DFT results

HSE03 run on lithium gallium ditelluride (LiGaTe₂) [P3m1] finished: computed band-gap energy = 0.19 eV [observed: LiGaTe2 (I-42d): band gap 2.41 eV]
r²SCAN run on ordered Sn₀.₂₅Si₀.₂₅Ge₀.₅ [Fmm2], +1.5% biaxial strain in the (010) plane finished: cell volume per atom = 26.8 Å³/atom
GGA-PBEsol run on β-YPS [C2/m], -2% biaxial strain in the (001) plane finished: lowest ω_opt(Γ) (< 0 if imaginary) = 114.6 1/cm, average high-frequency dielectric constant = 3.289, n_avg (long-wavelength limit, mean over directions) = 1.813 [observed: unstrained Y2Si2O7 (phase not stated): refractive index 1.744 (at 589 nm, greatest principal value)]
GGA-PBEsol run on ordered W₀.₅Mo₀.₅Pt [Pmm2] finished: bulk modulus B0 = 317 GPa
MS2 run on zinc-blende Si₀.₅Ge₀.₅, +2.25% uniaxial strain along [110] finished: cell volume per atom = 21.7 Å³/atom
GGA-PBEsol run on Ca1 Cd3 [Pm3̄m] (remark: doubtful) finished: electrical resistivity at 300 K = 16.6 μΩ·cm
SCAN run on Sc2MoAlGa2 [C2/m] (remark: doubtful: it includes the strain energy of another functional's geometry) finished: alloy formation enthalpy from the R3̄m parent compounds Sc₂MoAl₃ and Sc₂MoGa₃ = -16.07 meV atom⁻¹
r²SCAN run on Ba1 Cu1 Si1 Zn1 [R3m] finished: cell volume per atom = 22.2 Å³/atom
WC run on scheelite-type sodium bismuth double tungstate [I4̄] finished: cell volume per atom = 13.3 Å³/atom
WC run on TiV2Mo9 [Immm] finished: formation energy = -0.12 eV atom⁻¹
vdW-DF2 run on fcc copper, +5.4% shear strain between [001] and [110] (remark: doubtful) finished: elastic strain energy = 9.988 meV atom⁻¹
rMS-RPBEl run on HfAuCuZn [F-43m] finished: electronic density of states near the Fermi level (within about 0.2 eV) = 0.352 states/eV per atom, ⟨vF⟩ = 6.090 10⁵ m/s
PET-OMAD-S (machine-learned potential) run on SrCaTe2 [R-3m] (remark: without LO-TO splitting) finished: highest-frequency Γ mode without LO–TO splitting = 195 1/cm
r²SCAN run on Li2 Pb1 [Cmcm] finished: mass density = 6.005 g/cc, average nearest-neighbour interatomic distance = 2.946 Å, lattice parameter along the a axis = 3.129 Å, lattice constant b = 16.03 Å, cell parameter along the c axis = 4.875 Å, first-shell ⟨d⟩ at the Li site = 3.163 Å
r²SCAN run on ordered HgSe₀.₆Te₀.₄ [Imm2] finished: lowest ω_opt(Γ) (< 0 if imaginary) = 13.65 1/cm
GGA-PBEsol run on CsCl-type PdLi [Pm-3m] finished: electronic density of states near the Fermi level (within about 0.2 eV) = 0.364 states/eV per atom, ⟨vF⟩ = 7.165 10⁵ m/s